Within r²SCAN0, a neutral O interstitial in VAl4O7 (space group Cmcm) (24-atom cell) is found to have a calculated widest band gap in the vicinity of the Fermi level of 3.912 eV, a calculated E<sub>LUMO</sub> − E<sub>HOMO</sub> of 3.912 eV, a net spin magnetization integrated over the cell of 4 Bohr magnetons and a highest spin moment of any atom of 1.661 Bohr magnetons.
Within RS-DDH, Mo replacing Ga in alpha-copper gallium oxide (dopant: Mo, 25%) is found to have a calculated widest band gap in the vicinity of the Fermi level of 1.865 eV, a calculated E<sub>LUMO</sub> − E<sub>HOMO</sub> of 1.865 eV, a net spin magnetization integrated over the cell of 3 Bohr magnetons and a highest spin moment of any atom of 2.512 Bohr magnetons. In experiments on undoped CuGaO2 (R-3m), the band gap is 2.55 eV (powder, optical absorption).